Computed values

DFT-PBE gives Al2CO (space group P-6m2) a ΔE_f of -1.20 eV/atom. r2SCAN+rVV10 predicts that NbSnS3Se (space group P3m1) has a ΔE_f of -0.68 eV/atom. DFT-PBEsol gives the lanthanum gallium aluminum chloride La3Ga2Al2Cl (space group Cm) a ΔE_f of -0.94 eV/atom. Experimentally, MgTiO3 (R-3) has a formation enthalpy of -3.26 eV/atom (298 K, Kubaschewski's thermochemical tables). DFT-PBE gives geikielite (MgTiO3) a ΔE_f of -2.95 eV/atom. DFT-PBE gives NiCuIn (space group P3m1) a ΔE_f of 0.06 eV/atom. Experimentally, WO3 (Pm-3m) has a formation enthalpy of -843 kJ/mol (ReO3 type). DFT-PBE predicts that ReO3-type WO3 (remark: doubtful) has a ΔE_f of -2.13 eV/atom. DFT-PBE predicts that the molybdenum iridium boride MoIr2B4 (space group Immm) has a ΔE_f of -0.20 eV/atom. DFT-PBE gives the yttrium molybdenum nitride YMo4N5 (space group P4/mmm) (remark: doubtful: it includes the strain energy of another functional's geometry) a ΔE_f of -0.19 eV/atom.